Simulation summary

Crystal; Space group; Method; Mean atomic volume [Å³/atom]; measured
hafnium titanium carbide (Hf2Ti6C5); R-3m; r²SCAN; 13; -
ordered LiFeSTe0.25Se0.75; P3m1; SevenNet-0 (machine-learned potential); 21; -
zirconium tin oxide (Zr3SnO8); I-42m; r²SCAN; 11; -
intermetallic CuAl4; Immm; LDA; 15; -
beta-Sn3N4; -; r²SCAN; 17; -
ordered In0.6Ga0.4As; Imm2; SevenNet-l3i5 (machine-learned potential); 27; -
ordered Hf0.5Zr0.5SSe; C2/m; MACE-MPA-0+D3(BJ) (machine-learned potential); 23; -
alpha-WB; I41/amd; SevenNet-0 (machine-learned potential); 11; volume 10.27 Å³/atom (diffraction)
ordered ZnIn0.5Ga1.5Te4; C2; PBEsol; 30; -
calcite-type InBO3; R-3c; LAK; 11; volume 10.36 Å³/atom (296 K, diffraction)
thallium zinc iodide (Tl2ZnI4); P2_1; PET-OMAD-S (machine-learned potential); 38; volume 38.66 Å³/atom (diffraction)
Ga2TeSSe; Cc; MACE-MPA-0 (machine-learned potential); 27; -
In2SbBi; P4mm; vdW-DF-cx; 29; -
cubic AlP; -; PET-OMat-S (machine-learned potential); 21; -
niobium titanium vanadium oxide (Nb2TiVO8); Cm; PBEsol; 13; -
indium phosphide (InP); -; PET-OMAD-S (machine-learned potential); 25; volume 25.27 Å³/atom (diffraction)
In3ZnSe3S; Pm-3m; PBEsol; 22; -
Sn4Ni3Co3Te2S2; Cm; LDA; 16; -
intermetallic Ta8CoNi3; P422; PBE; 16; -
Pt3S2Se4; C2/m; rev-vdW-DF2; 20; -
tetragonal AgI; -; MACE-MPA-0+D3(BJ) (machine-learned potential); 30; AgI (P6mm): volume 34.45 Å³/atom (diffraction)
Ba2GeSe2Te2; P2_1/m; PBEsol; 33; volume 33.13 Å³/atom (diffraction)
CdPbSeTe; Cm; PBE; 29; -
monoclinic InGaO3; C2/m; PET-OMat-S (machine-learned potential); 13; InGaO3 (P63/mmc): volume 11.42 Å³/atom (diffraction)
Hf2CN; P-3m1; SevenNet-0 (machine-learned potential); 12; -
Nb3CN2; Amm2; PET-MAD-S 1.6 (machine-learned potential); 12; -
indium gallium magnesium oxide (InGaMgO4); R3m; PBE; 12; -
Sn4S5Se3; R3m; r²SCAN; 25; -
aluminum indium gallium arsenide (AlIn2Ga3As6); Cm; MACE-MPA-0+D3(BJ) (machine-learned potential); 25; -
cubic perovskite KMgF3; Pm-3m; SevenNet-l3i5 (machine-learned potential); 13; volume 12.67 Å³/atom (diffraction)
luzonite Al0.25Ga0.75As; -; PBEsol; 23; -
Cd2TiSnO6; R3; LDA; 12; -